Computed values

Compound	Space group	System	Theory	Theoretical bandgap energy [eV]	measured
wurtzite aluminum nitride	-	(0001) plane strained biaxially by -2.4%, remaining dimensions unchanged	PBEsol+D3(BJ)	4.8	unstrained AlN (wurtzite, P63mc): band gap 6.2 eV (298 K)
zinc-blende gallium phosphide	-	-	HSE06@PBE	2.2	band gap 2.3 eV (zinc-blende, indirect)
HgMg2SeTe2	I-4m2	-	HSE03	1.3	-
K₂MgH₄	I4/mmm	+2.4% equibiaxial strain in (001)	PBE0@PBE	5.2	-
SrH₂ (strontium hydride)	Fm3̄m	-	HSE06@PBE	1.7	-
WMoTe₄	-	nanosheet	GGA-PBE	1.1	-
KLaTi₂O₆	I4̄2m	-	HSE	3.5	-
γ-germanium nitride	Fd3̄m	(001) plane strained biaxially by +1.5%, remaining dimensions unchanged	r2SCAN0	4.2	-
RbLaS2	R-3m	+1.2% biaxial strain in the (10-10) plane	HSE06@PBE	3.5	RbLaS2 (R-3m): band gap 3.84 eV (doped, band edge in photoluminescence excitation)
Zr4S7Se	R3m	-	HSEsol	1.0	-
Cd₆S₃SeTe₂	P3m1	uniaxial strain ∥ [112̄0]: +1.5%	GGA-PBEsol	0.0	-
Heusler LuCu₂In	Fm3̄m	shear strain of +1.5% between the [110] and [001] directions	GGA-PBEsol	0.0	-